WC predicts that Pb5Se3Te2 (Immm) (at 4 GPa) (remark: doubtful: the gap is so narrow that the bands may be crossed or inverted) has a calculated electronic band gap of 0.07 eV.

DFT-PBEsol gives CsCl-type LaIn a D(E) averaged from about 0.2 eV below to about 0.2 eV above E_F of 0.584 states/eV per atom, a mean Fermi speed of 3.277 10⁵ m/s, an unscreened plasma energy averaged over polarisation directions of 3.098 eV and an orientation-averaged ρλ product of 30.78 10⁻¹⁶ Ω m².

DFT-PBEsol predicts that KB₂BiO₆ (R3̄) has a lowest ω_opt(Γ) (< 0 if imaginary) of 106.5 cm-1, a mean electronic dielectric constant ε_∞ of 3.910, a directionally averaged long-wavelength refractive index of 1.978 and a Δn (n_e − n_o) of -0.508.

DFT-PBEsol gives KO₂F₂ (C2/m) a ρ_calc of 2.101 g/cc, an average nearest-neighbor distance of 1.782 Å, a cell length a of 6.151 Å, a lattice parameter b of 4.181 Å, a c-axis length of 6.728 Å and an interaxial angle β in the conventional cell of 94.57 degrees.

SOGGA gives WC-type NbN (P6̄m2) ([112̄0], [0001] shear strain component = +2.4%) a D(E) averaged from about 0.2 eV below to about 0.2 eV above E_F of 0.125 states/eV per atom, an elastic strain energy of 4.592 meV atom⁻¹ and a shear stress of 5.790 GPa.

hybrid DFT (HSE06) predicts that LuCoBN (P4/nmm) (on the lattice of YCoBN) has a D(E) averaged from about 0.2 eV below to about 0.2 eV above E_F of 0.101 states/eV per atom.

rVV10 gives TeOF₂ (Pca2₁) a volume per atom of 16.2 Å³ per atom. Experimentally, TeOF2 (P21) has a volume of 15.07 Å³/atom (diffraction).

HSE06+D3 predicts that SiH₃I (Pmn2₁) has a volume per atom of 22.0 Å³ per atom. Experiment gives SiH3I (P21/c) a volume of 19.59 Å³/atom (diffraction).

DFT-PBEsol gives MgCdSi₂As₄ (I4̄) (remark: doubtful) a mean electronic dielectric constant ε_∞ of 11.90 and a directionally averaged long-wavelength refractive index of 3.450.

DFT (r2SCAN) gives WRuCu₂ (Amm2) a bulk resistivity at room temperature of 52.7 μΩ cm.

MACE-MPA-0 (machine-learned potential) gives NiGeO₃ (R3̄) a bulk modulus B of 207 GPa.

DFT (r2SCAN) gives LiPtGa (P6₃/mmc) a ρ_calc of 10.35 g/cc, an average nearest-neighbor distance of 2.561 Å, a cell length a of 4.369 Å, a c-axis length of 5.274 Å and a mean bond length between the Li site and its 14 nearest neighbours of 2.816 Å.

DFT (r2SCAN) predicts that BeZnSe₂ (Pmn2₁) has a lowest ω_opt(Γ) (< 0 if imaginary) of 69.06 cm-1, a mean phonon thermal conductivity κ_ph at a temperature of 300 K of 17.81 W/mK and a mean phonon thermal conductivity κ_ph at 300 K, excluding phonon-isotope scattering of 19.12 W/mK.

hybrid DFT (HSE06) gives Sc₄TiVNi₆ (C2/m) a volume per atom of 14.9 Å³ per atom.

DFT (r2SCAN) predicts that Mg₄TaNbN₆ (Cm) (under biaxial strain of +1.6% in the (100) plane) has a static relative permittivity of 10.0.

DFT-PBEsol gives ZnCd2C3N6 (C2/m) (remark: without LO-TO splitting) an ω_max(Γ) of 2024 cm-1.

DFT-PBEsol predicts that HgSc4As4Se (R3m) (+3% uniaxial strain along [11-20], other dimensions held) has an elastic strain energy of 5.300 meV atom⁻¹ and a uniaxial stress (+ tensile, − compressive) of 2.015 GPa.

hybrid DFT (HSE06) predicts that D019 Fe3Sn (P63/mmc) (+2.4% biaxial strain in the (0001) plane) has a volume per atom of 15.3 Å³ per atom. When unstrained Fe3Sn (P63/mmc) is measured, the volume is 13.98 Å³/atom (diffraction).

r²SCAN+D3(BJ) predicts that HfZr₂Se₅S (Cm) has a calculated electronic band gap of 0.75 eV.

LDA+SOC gives SrRuP (P4/nmm) a D(E) averaged from about 0.2 eV below to about 0.2 eV above E_F of 0.554 states/eV per atom.

r²SCAN+D3(BJ) gives CsLi2ScBr6 (R-3) a volume per atom of 33.5 Å³ per atom.

evGW0@r²SCAN predicts that hexagonal La₂O₃ has a calculated electronic band gap of 5.72 eV. In the lab, it shows a band gap of 6.0 eV (indirect, approximate).

DFT-PBEsol predicts that ScAsS₃Se (P1) has a lowest ω_opt(Γ) (< 0 if imaginary) of 54.56 cm-1.

DD-RSH-CAM predicts that CdZn₃S₂Se₂ (Amm2) has a calculated minimum vertical band gap of 2.765 eV.

PET-MAD-S 1.6 (machine-learned potential) predicts that As4SiS8 (F-43m) has a volume per atom of 22.4 Å³ per atom.

PBEsol+DMFT predicts that τ-MnAl (P4/mmm) (-1.6% biaxial strain in the (110) plane) has a maximum PM-phase persistent d-shell moment of 2.437 μB and a maximum instantaneous local moment of a d shell of 2.879 μB.

hybrid DFT (HSE06) gives GeSi₂ (P3̄m1) (under biaxial strain of +1.5% in the (0001) plane) a calculated electronic band gap of 1.03 eV.

PET-OMat-S (machine-learned potential) gives Ni₃Zn₃Al (R3̄m) a G_Hill of 41.55 GPa, an aggregate Young's modulus Y (VRH) of 112.5 GPa, a c11 of 225.9 GPa, a c12 of 93.84 GPa, a c13 of 68.10 GPa and a c33 of 239.8 GPa.

DFT (LDA) gives Ag4ICl3 (Pm-3m) a v_t (polycrystal) of 1.352 km/s and a Debye temperature derived from elastic moduli of 165.1 K.

PET-OMat-S+D3(BJ) (machine-learned potential) gives Cs₂RbInI₄ (P2/m) (remark: without LO-TO splitting) an ω_max(Γ) of 83 cm-1.

rVV10 gives Hf₂SnS₄Se₂ (P3m1) a lowest ω_opt(Γ) (< 0 if imaginary) of 18.76 cm-1.

rigid-ion Morse (force field) predicts that gahnite (ZnAl₂O₄) (-0.75% [110] uniaxial strain) has a lowest ω_opt(Γ) (< 0 if imaginary) of 191.8 cm-1.